Calculated properties

PdNi₂Al [#123], -0.5% uniaxial strain along [001]; HSE; average volume per atom 13 Å³/atom
GaAl₇N₈ [#65], -1% biaxial strain in the (001) plane; PET-OMat-S (machine-learned potential); elastic strain energy 3.313 meV atom⁻¹; average in-plane normal stress (+ tensile, − compressive) -6.222 GPa
VMo₃N₄ [#164]; r²SCAN+SOC; DOS within ~0.2 eV of EF 0.405 states/eV per atom
CoWF₆ [#148]; GGA-PBEsol; DOS within ~0.2 eV of EF 0.734 states/eV per atom; spin polarisation of the electronic states near the Fermi level -100 %; maximum site-projected spin moment 2.361 Bohr magnetons
Pb₄GeSn₃ [#35], +1.2% uniaxial strain along [001]; r²SCAN+SOC; average volume per atom 37 Å³/atom
TiAu₂ [#139], +2.4% uniaxial strain along [100]; GGA-PBEsol; average volume per atom 16 Å³/atom [experiment: unstrained TiAu2 (I4/mmm): volume = 16.74 Å³/atom (diffraction)]
ZrAs₂O₆F₂ [#164], at 2 GPa; HSE06+D3 (remark: doubtful: two programs disagree under rVV10); lowest ω_opt(Γ) (< 0 if imaginary) -30.64 cm⁻¹
BaLaGa2O6 [Fm-3m]; SevenNet-l3i5 (machine-learned potential); formation energy per atom -2.3 eV/atom